First-principles data

SevenNet-0 (machine-learned potential) run on Sr3LaSi8 (No. 155) finished: elastic stiffness constant C11 = 73.24 GPa, elastic stiffness constant C12 = 59.32 GPa, elastic stiffness constant C13 = 48.48 GPa, elastic stiffness constant C33 = 94.01 GPa, elastic stiffness constant C44 = 2.17 GPa
PBE+U run on Tl2CrO2F (No. 164) finished: cell length a = 3.238 Å, lattice parameter c = 20.47 Å
HSE06@PBE run on α-Si3N4 (P31c) finished: theoretical band gap Eg = 6.19 eV [experiment: optical gap = 5.6 eV (powder, diffuse reflectance edge)]
GLLB-SC run on TlGaSeTe (No. 127) finished: harmonic average of the effective mass of holes over crystal directions = 0.613 m₀